| Crystal | Space group | Case | Theory | Remark | Result | experiment |
|---|---|---|---|---|---|---|
| RbF₂ | I4/mmm | under uniaxial strain of +2% in the [100] direction | SevenNet-l3i5 (machine-learned potential) | - | volume per atom 20.2 Å3/atom | - |
| moncheite (PtTe₂) | - | under uniaxial strain of +1% in the [11-20] direction, other dimensions fixed | GGA-PBEsol | - | lowest ω_opt(Γ) (< 0 if imaginary) 102.1 cm^-1 | - |
| ordered Sc₀.₇₅In₀.₂₅N | Pmmm | (010) biaxial strain, ε = +2.4% | r²SCAN | without LO-TO splitting | maximum zone-center phonon frequency (no LO-TO splitting) 575 cm^-1 | - |
| AlIn₂P₂As | P3m1 | -4.5% biaxial strain parallel to (0001), zero out-of-plane strain | M06 | - | computed smallest valence-to-conduction band gap at the same k-point 2.544 eV | - |
| Ga₄Sr | Fmmm | - | GGA-PBEsol | - | volume per atom 20.5 Å3/atom | Ga4Sr (I4/mmm): volume = 21.22 Å³/atom (120 K, diffraction) |
| Sb2AsBi9 | P1 | - | r²SCAN+rVV10 | - | K_0 36 GPa | - |
| AlGa₃P₃Sb | Amm2 | - | r²SCAN+D3(BJ) | - | ΔE_f -0.40 eV/atom | - |
| Mn6AlGaN2 | Fm-3m | - | GGA-PBEsol | without LO-TO splitting | maximum zone-center phonon frequency (no LO-TO splitting) 756 cm^-1 | - |
| ordered Si₀.₂₅Ge₀.₇₅C | Pm | - | HSE | - | computed band gap E_g 0.00 eV | - |
| CuRu₄Ti₃ | R-3m | - | PET-MAD-S 1.6 (machine-learned potential) | - | Voigt–Reuss–Hill shear modulus 76.86 GPa; VRH Young's modulus 201.8 GPa; C11 276.2 GPa; C12 133.3 GPa; C13 134.5 GPa; C33 262.8 GPa | - |
| InTlNa₂F₆ | R3 | - | SevenNet-0 (machine-learned potential) | - | C44 11.81 GPa; ν_H 0.318; longitudinal wave velocity of the polycrystalline aggregate 3.079 km s⁻¹; shear sound speed (polycrystalline) 1.591 km s⁻¹; Debye temperature (elastic) 206.3 K | - |
| Ni₂Si | Fm-3m | - | r²SCAN+rVV10 | - | volume per atom 12.1 Å3/atom | Ni2Si (P63/mmc): volume = 10.22 Å³/atom (diffraction) |
| Al₂KLiS₄ | I-4 | - | r²SCAN | doubtful | hole effective mass m_h* harmonically averaged over directions 2.593 mₑ | - |
| ordered CdSe₀.₅Te₀.₅ | I-42d | at 1.5 GPa | SevenNet-0+D3(BJ) (machine-learned potential) | - | lowest ω_opt(Γ) (< 0 if imaginary) 18.53 cm^-1 | - |
| NaPtPS4 | I4/mcm | at 1.5 GPa | GGA-PBEsol | without LO-TO splitting | maximum zone-center phonon frequency (no LO-TO splitting) 572 cm^-1 | - |
| SnBa₂O₄ | Fmmm | at the lattice parameters of Sr₂SnO₄ | r²SCAN | - | computed band gap E_g 4.07 eV | - |
| ZnPdRhMg | F-43m | - | r²SCAN | - | volume per atom 14.2 Å3/atom | - |
| Au₂MoMg | P4/mmm | - | BLYP | - | ΔE_f -0.12 eV/atom | - |
| 3R-NbSe₂ | - | - | LDA | - | density of electronic states g(E) within roughly 0.2 eV on either side of the Fermi level 0.877 states/eV per atom; ⟨v_F⟩ 2.669 10⁵ m/s | - |
| TiNiPt3 | Cm | - | EAM (force field) | - | volume per atom 14.4 Å3/atom | - |
| fluorite-type PtAl2 | Fm-3m | -1.2% uniaxial strain along [001] | HSE | - | density of electronic states g(E) within roughly 0.2 eV on either side of the Fermi level 0.336 states/eV per atom; ⟨v_F⟩ 11.72 10⁵ m/s; strain energy 1.141 meV atom⁻¹; σ_uniaxial (tensile > 0) -1.706 GPa | - |
| GaIn₃Cu₄O₈ | P-3m1 | - | GGA-PBEsol | - | computed smallest valence-to-conduction band gap at the same k-point 0.782 eV | - |
| Ag₃CdPt₆ | Pm | (010) biaxial strain, ε = +0.75% | GGA-PBEsol | - | density of electronic states g(E) within roughly 0.2 eV on either side of the Fermi level 0.633 states/eV per atom; strain energy 1.994 meV atom⁻¹; average in-plane stress (tensile positive) 2.575 GPa | - |
| YBrCl₂ | P1 | - | HLE17 | - | computed smallest valence-to-conduction band gap at the same k-point 4.698 eV | - |
| Bi₂Au₂KRb₂Cs | Pm | - | HSE | - | computed band gap E_g 1.20 eV | - |
| LiSO3F | C2/m | +0.75% biaxial strain in the (001) plane | r²SCAN+D3(BJ) | - | lowest ω_opt(Γ) (< 0 if imaginary) 17.92 cm^-1 | - |
| FeTiO₃ | Amm2 | - | HSE | without LO-TO splitting | maximum zone-center phonon frequency (no LO-TO splitting) 679 cm^-1 | FeTiO3 (ilmenite, R-3): highest zone-centre phonon = 681.7 cm⁻¹ (300 K, Raman spectroscopy) |
| Cd2ZnS3 | Cmc21 | - | LDA | doubtful: it includes the strain energy of another functional's geometry | ΔE_f -0.72 eV/atom | - |
| SnSTe | C2/m | (100) biaxial strain, ε = +1.6% | HSE | - | computed band gap E_g 0.00 eV | - |
| KSeO4 | P-1 | - | r²SCAN | - | volume per atom 17.1 Å3/atom | - |
| Cd₅SSeTe₃ | R3m | under uniaxial strain of -1.6% in the [0001] direction | r²SCAN | without LO-TO splitting | maximum zone-center phonon frequency (no LO-TO splitting) 273 cm^-1 | - |
| In₃AgLa₂ | P3m1 | at 1.5 GPa | HSE | without LO-TO splitting | maximum zone-center phonon frequency (no LO-TO splitting) 163 cm^-1 | - |